First-principles data

[PET-OMat-S (machine-learned potential)] CdZnO2 in Cmc21, (010) surface, 6.3 Å film: surface energy = 0.9 J/m2
[MACE-MPA-0 (machine-learned potential)] (11-20) AlScY2O6 surface in R-3, No. 148, 5.5 Å slab: surface energy = 0.9 J/m2
[r²SCAN] V3Pd4 in Cmmm, Zn substituting for Pd (15-fold site), 1 in 16: lattice constant a = 4.785 Å, lattice constant b = 8.282 Å, lattice constant c = 4.960 Å, mean distance from the doped site to its 15 nearest neighbours = 2.893 Å, change in volume per atom = -0.234 %
[GGA-PBEsol] CdK2AsH in P21/m, No. 11, neutral cadmium interstitial (Cd_i), 30-atom supercell, referenced to the pure elements (remark: doubtful: it relaxed to a cell whose proportions differ from the given one's by over 8%): formation energy = 1.7 eV
[GGA-PBEsol] Ni9Pt3Fe4 in Cmmm, No. 65, neutral iron vacancy (V_Fe) (next to 8 Ni and 4 Pt), supercell size: 32 atoms: density of states within about 0.4 eV of the Fermi level = 0.863 states/eV per atom, spin polarisation near the Fermi level = -47.23 %, net spin moment of the cell = 34.89 μB, largest spin moment on one atom = 3.029 μB
[HSE] (010) RbGeF2Cl surface in P21/m, No. 11, 15.0 Å slab: ionization energy = 6.6 eV
[GGA-PBEsol] CoFe2Rh6Ti3 in C2/m, No. 12: formation energy = -0.5 eV/atom
[LDA] Al6CuTi7 in P2/m, No. 10, molybdenum at the titanium position (Mo_Ti) (site 2 of 4), substitution level 1/14: density of states within about 0.4 eV of the Fermi level = 0.889 states/eV per atom
[MS-PBEl] AgCuGa2Se4 in I-4: formation energy = -0.4 eV/atom
[PET-OMat-S (machine-learned potential)] (110) La2MgO4 surface in Cmce, No. 64, 12.5 Å slab: surface energy = 1.1 J/m2
[MS-PBEl] (101) GaZnZr4 surface in P4/mcc, No. 124, 8.2 Å slab: density of states within about 0.2 eV of the Fermi level = 1.155 states/eV per atom
[HSE] Fe4PtPd2Ni3 in P4mm, (110) surface, 3.7 Å film: work function = 4.6 eV
[r2SCAN+D3(BJ)] Bi2ScSbTe6 in Pm, No. 6, freestanding sheet, layer count 1 (remark: doubtful): ionization energy = 5.5 eV
[MS-PBEl] AuCo2Hf5 in I4/mcm, No. 140, copper at the gold position (Cu_Au), substitution level 1/4 (remark: doubtful: it includes the strain energy of another functional's geometry): substitution energy = 1.3 eV
[PBEsol+DMFT] (001) MoGe2O6 surface in C2/c, No. 15, 10.6 Å slab: largest lasting moment of a d shell in the paramagnet = 0.903 μB, largest instantaneous moment of a d shell = 1.655 μB
[LDA] B20 nickel monosilicide in P213, No. 198, bismuth at the nickel position (Bi_Ni), substitution level 1/16 (remark: doubtful: the average over energy may be far from the value at the Fermi level itself, and can even change the other way): density of states within about 0.4 eV of the Fermi level = 0.396 states/eV per atom
[SevenNet-0 (machine-learned potential)] ordered Ag2S0.5Se0.5 in P4mm, No. 99, zinc at the silver position (Zn_Ag), substitution level 1/16: substitution energy = -0.5 eV
[HSE] Cu5Ni2Co in Pm, No. 6, neutral nickel vacancy (V_Ni) (next to 1 Co, 7 Cu and 4 Ni), 32-atom supercell, referenced to the pure elements (remark: doubtful: it includes the strain energy of another functional's geometry): formation energy = 1.2 eV
[HSE] ordered Mg0.5Zn0.5Se in Cm, No. 8, cadmium at the zinc position (Cd_Zn) (site 1 of 4), substitution level 1/8: substitution energy = 0.3 eV
[r²SCAN] Ni3In in P63/mmc: lattice constant a = 5.288 Å, lattice constant c = 4.185 Å, density = 9.535 g/cm³, mean distance to the nearest neighbour = 2.518 Å, shortest distance between two atoms = 2.475 Å; vs expt.: a = 5.332, c = 4.234 Å (γ, D0_19)
[HSE] Rh2Ta in Cmcm, No. 63: density of states within about 0.2 eV of the Fermi level = 0.487 states/eV per atom
[r²SCAN] ordered Cd0.75Hg0.25S in P-43m, No. 215, zinc at the mercury position (Zn_Hg), substitution level 1/4: lattice constant a = 5.860 Å, mean distance from the doped site to its 4 nearest neighbours = 2.360 Å, change in volume per atom = -1.827 %
[SevenNet-0 (machine-learned potential)] CoPt2Ni3 in P-3m1: formation energy = 0.0 eV/atom
[r2SCAN+SOC] Y2SiS in I41/amd, neutral S interstitial, 32-atom cell: density of states within about 0.4 eV of the Fermi level = 0.207 states/eV per atom
[HSE] (100) Cu3Au4 surface in I4/mmm, No. 139, 7.3 Å slab (remark: doubtful: it includes the strain energy of another functional's geometry): surface energy = 1.1 J/m2
[GGA-PBEsol] ordered Zr1.5Ti1.5Au in Pmm2, No. 25, neutral titanium-on-zirconium antisite defect (Ti_Zr) (site 1 of 2), 32-atom supercell, referenced to the pure elements: formation energy = 0.1 eV
[HSE] Ti6PtTe2 in P-62m, (10-10) surface, 6.2 Å film: density of states within about 0.2 eV of the Fermi level = 0.923 states/eV per atom
[rev-vdW-DF2] Hf4ZrSe8Te2 in P3m1, neutral Hf vacancy (site 2 of 4), 45-atom cell: density of states within about 0.4 eV of the Fermi level = 0.174 states/eV per atom
[r2SCAN+D3(BJ)-ATM] (001) In2PdSc surface in Cmcm, No. 63, 14.5 Å slab: density of states within about 0.2 eV of the Fermi level = 0.439 states/eV per atom
[r²SCAN] (100) Ru3Nb surface in I4/mmm, No. 139, 3.8 Å slab: mean distance to the nearest neighbour = 2.511 Å, distance between the film's outermost nuclei = 2.223 Å, shortest distance between two atoms = 2.506 Å
[r²SCAN] Mg4GaSn5 in P4/mmm, (110) surface, 4.7 Å film: work function = 4.2 eV
[rVV10] hexagonal Pt3U (remark: doubtful): volume = 19 Å³/atom; vs expt.: volume 17.62 Å³/atom (diffraction)